Computed values

Ca47FeSn16O16 (Cm)
functional: r²SCAN
calculated band-gap energy: 0.00 eV

HgGa2O4 (Fd-3m)
functional: HSE06
calculated band-gap energy: 2.22 eV

InTe (P6_3/mmc)
functional: HSE06
calculated band-gap energy: 1.02 eV
lab value: InTe (P63/mmc): band gap = 1.8 eV (film, 2 layers, scanning tunnelling spectroscopy)

BaCaTe2 (R-3m)
functional: HSE06
calculated band-gap energy: 2.15 eV

mu-Nb6Co7 (R-3m)
functional: GGA-PBEsol
calculated band-gap energy: 0.00 eV

YbV4O8 (P21/c)
functional: HSE06
calculated band-gap energy: 0.82 eV

Cu2MgSnSe4 (I-4)
functional: HSE06
calculated band-gap energy: 0.99 eV

Rb2Al2Sb2O7 (P-3m1)
functional: HSE06
calculated band-gap energy: 4.59 eV

CdGa2O4 spinel
functional: HSE06
calculated band-gap energy: 3.45 eV
lab value: band gap = 3.5 eV (powder, diffuse reflectance)

Ca16CeZr15O48 (P-1)
functional: r2SCAN0
calculated band-gap energy: 5.88 eV

SrGaAlS4 (P4/nbm)
functional: HSE06
calculated band-gap energy: 3.74 eV

IrGa3 (P4_2/mnm)
functional: HSE06
remark: without spin-orbit coupling
calculated band-gap energy: 0.17 eV